zinc-blende CdSe [F4̄3m] / PET-OMAD-S (machine-learned potential) / volume per atom 28.1 Å3/atom [experiment: CdSe (P63mc): volume = 28.05 Å³/atom (diffraction)]